DFT results

r²SCAN predicts that LaHfTaO6 (P-31c) (remark: without LO-TO splitting) has a highest phonon wavenumber at q = 0 (without LO–TO splitting) of 740 1/cm.
r²SCAN predicts that Sr3Ag2Fe2O5Se2 (No. 139) (remark: without LO-TO splitting) has a highest phonon wavenumber at q = 0 (without LO–TO splitting) of 749 1/cm.
r²SCAN gives Ti4N3 (Cmmm) (remark: without LO-TO splitting) a highest phonon wavenumber at q = 0 (without LO–TO splitting) of 630 1/cm.
r²SCAN gives Ba2CrN3 (No. 2) (remark: without LO-TO splitting) a highest phonon wavenumber at q = 0 (without LO–TO splitting) of 855 1/cm.
r2SCAN+rVV10 predicts that Cs2Sn2O3 (No. 62) (remark: without LO-TO splitting) has a highest phonon wavenumber at q = 0 (without LO–TO splitting) of 648 1/cm.
r²SCAN gives Sr2LaNbO6 (P21/c) (remark: without LO-TO splitting) a highest phonon wavenumber at q = 0 (without LO–TO splitting) of 745 1/cm.
r2SCAN+rVV10 predicts that Cd2Zn2TeSe3 (No. 5) (remark: without LO-TO splitting) has a highest phonon wavenumber at q = 0 (without LO–TO splitting) of 214 1/cm.
r2SCAN+rVV10 predicts that MnCr3Se8 (No. 166) (remark: has imaginary modes; without LO-TO splitting) has a highest phonon wavenumber at q = 0 (without LO–TO splitting) of 265 1/cm.
r2SCAN+rVV10 gives anti-Th3P4-type Y4Sb3 (remark: without LO-TO splitting) a highest phonon wavenumber at q = 0 (without LO–TO splitting) of 171 1/cm.
r²SCAN gives MgTiRh4Zn2 (No. 123) (remark: without LO-TO splitting) a highest phonon wavenumber at q = 0 (without LO–TO splitting) of 325 1/cm.
r2SCAN+rVV10 gives FrYbCl3 (No. 221) (remark: without LO-TO splitting) a highest phonon wavenumber at q = 0 (without LO–TO splitting) of 244 1/cm.
r²SCAN predicts that barium carbonate (BaCO3) (No. 15) (remark: without LO-TO splitting) has a highest phonon wavenumber at q = 0 (without LO–TO splitting) of 1458 1/cm. In the lab, BaCO3 (Pnma) shows a highest zone-centre phonon of 1520 cm⁻¹ (unpolarised Raman).
r²SCAN gives Bi12RuO20 (No. 197) (remark: has imaginary modes; without LO-TO splitting) a highest phonon wavenumber at q = 0 (without LO–TO splitting) of 648 1/cm.
r2SCAN+rVV10 predicts that NH4K5Zn4Sn5S17 (No. 119) (remark: has imaginary modes; without LO-TO splitting) has a highest phonon wavenumber at q = 0 (without LO–TO splitting) of 3434 1/cm.
r2SCAN+rVV10 gives KCrP2Se7 (No. 5) (remark: has imaginary modes; without LO-TO splitting) a highest phonon wavenumber at q = 0 (without LO–TO splitting) of 462 1/cm.
r²SCAN predicts that Ti5Se4 (No. 87) (remark: without LO-TO splitting) has a highest phonon wavenumber at q = 0 (without LO–TO splitting) of 311 1/cm.